Sn2GeSiO8 in P-4m2
functional: PET-OMat-S (machine-learned potential)
remark: without LO-TO splitting
highest zone-center phonon frequency: 1076 cm⁻¹

In2Ga2AlP5 in R3m, 1 GPa
functional: GFN1-xTB (tight binding)
volume: 23.2 Å³ per atom

Li7NbAs4 in C2/c
functional: DFT-r2SCAN
mean distance from the Nb site to its 4 nearest neighbours: 2.472 Å

Li2CdZnP2 in R3m, biaxially strained by +2% in the (0001) plane
functional: DFT-PBEsol
lowest optical phonon at the zone centre (negative if imaginary): 75.04 cm⁻¹

SnSiO4 in F-43m
functional: MACE-MPA-0+D3(BJ) (machine-learned potential)
remark: without LO-TO splitting
highest zone-center phonon frequency: 1045 cm⁻¹

TlIn2P3 in P3m1, uniaxial strain ∥ [1-100]: +3%
functional: DFT-PBEsol
lowest optical phonon at the zone centre (negative if imaginary): 37.09 cm⁻¹

Ge3N4 in Fd-3m, at the lattice parameters of Si3N4
functional: PBE+D3
hole mass (harmonic mean over directions): 0.874 m_e

WMoS2Se2 in Pm, biaxially strained by -1.5% in the (001) plane
functional: PBE+D3(BJ)
hole mass (harmonic mean over directions): 0.930 m_e
energy relative to the unstrained cell: 7.115 meV/atom
mean in-plane stress, positive in tension: -4.036 GPa

Hf3ZrO8 in Pmm2, uniaxial strain ∥ [001]: +1%
functional: DFT-PBEsol
mean electron effective mass: 0.96 electron masses

MgCdSSe in R3m, uniaxial strain ∥ [0001]: -2.4%
functional: DFT-PBEsol
energy relative to the unstrained cell: 2.922 meV/atom
uniaxial stress, positive in tension: -1.446 GPa

PbSnSe2Te, sheet
functional: rVV10
formation energy: -0.18 eV per atom

body-centered tetragonal ZnO
functional: PBE0@PBE
calculated smallest direct gap: 3.226 eV
experimental value: ZnO (P63mc): band gap 3.4 eV (298 K)

Nb2Mo2SSe7 in P3m1, uniaxial strain ∥ [1-100]: -1.6%
functional: PBE+D3(BJ)
lattice constant a: 3.297 Å
lattice constant c: 25.08 Å
density: 6.702 g/cm³
mean distance to the nearest neighbour: 2.525 Å
shortest distance from Se to its first shell of neighbours: 2.523 Å
longest distance from Se to its first shell of neighbours: 2.591 Å

ThGa2 in I41/amd, biaxially strained by -0.8% in the (001) plane
functional: DFT-PBEsol
lowest optical phonon at the zone centre (negative if imaginary): 56.69 cm⁻¹

Mg10InPb in P-62m
functional: PET-OMat-S (machine-learned potential)
remark: without LO-TO splitting
highest zone-center phonon frequency: 219 cm⁻¹

monoclinic HfO2 in P21/c, uniaxial strain ∥ [010]: +2%
functional: PET-OMAD-S (machine-learned potential)
volume: 11.3 Å³ per atom
experimental value: unstrained HfO2 (P21/c): volume 11.53 Å³/atom (diffraction)

AuPd3 in Pm-3m, at the lattice parameters of AuAg3
functional: WC
density of states within about 0.2 eV of the Fermi level: 1.389 states/eV per atom

Sr2MnFeO6 in P4/mmm, -0.75% biaxial strain in the (001) plane
functional: DFT-PBE
calculated band gap: 0.00 eV

vacancy-ordered double perovskite Cs2TiCl6
functional: r²SCANh
calculated smallest direct gap: 3.435 eV

Cu4CdZnSn2S8 in P-42m, -0.5% biaxial strain in the (001) plane
functional: DFT-PBEsol
energy relative to the unstrained cell: 0.294 meV/atom
mean in-plane stress, positive in tension: -0.414 GPa

HfZrNb2O8 in C222
functional: DFT-PBEsol
volume: 13.5 Å³ per atom

MgHg3Ge2Se8 in C2
functional: DFT-PBE
remark: doubtful
hole mass (harmonic mean over directions): 0.239 m_e

HgSnSe3 in P3m1, uniaxial strain ∥ [11-20]: +2.4%
functional: PBEsol+D3(BJ)
density of states within about 0.2 eV of the Fermi level: 0.506 states/eV per atom

Ta4NbWCN5 in Pm, +2.25% strain along [010], no Poisson relaxation
functional: SevenNet-0 (machine-learned potential)
energy relative to the unstrained cell: 8.461 meV/atom
uniaxial stress, positive in tension: 10.20 GPa

SnSi3O8 in C2, +3% uniaxial strain along [010]
functional: DFT-PBEsol
longest distance from O to its first shell of neighbours: 1.635 Å
mean transverse strain: 0.056 %

W3ReS4Se4 in P-6m2
functional: PBE+D3(BJ)
net magnetic moment: 0.04 μB per atom

InGa2Sb3 in P3m1, 1.5 GPa
functional: DFT-r2SCAN
lattice constant a: 4.392 Å
lattice constant c: 10.80 Å
density: 5.701 g/cm³
mean distance to the nearest neighbour: 2.658 Å

CaBe2As2 in P-3m1, +2% strain along [0001], no Poisson relaxation
functional: DFT-PBEsol
lowest optical phonon at the zone centre (negative if imaginary): 81.91 cm⁻¹

FePt2Ni in P4/mmm
functional: optB86b-vdW
density of states within about 0.2 eV of the Fermi level: 0.905 states/eV per atom
mean Fermi velocity: 3.392 10⁵ m/s
spin polarisation near the Fermi level: -54.07 %
largest spin moment on one atom: 3.103 μB

SnGe3S2Se2 in Pm, uniaxial strain ∥ [010]: -1.2%
functional: PBEsol0
calculated band gap: 1.90 eV

TiWO5 in Cc, biaxially strained by +2.4% in the (100) plane
functional: DFT-PBE
lattice constant a: 12.46 Å
lattice constant b: 5.010 Å
lattice constant c: 5.651 Å
density: 6.049 g/cm³
mean distance to the nearest neighbour: 1.815 Å
shortest distance from W to its first shell of neighbours: 1.773 Å

Co5C8 in F-43m
functional: DFT (LDA)
largest spin moment on one atom: 0.002 μB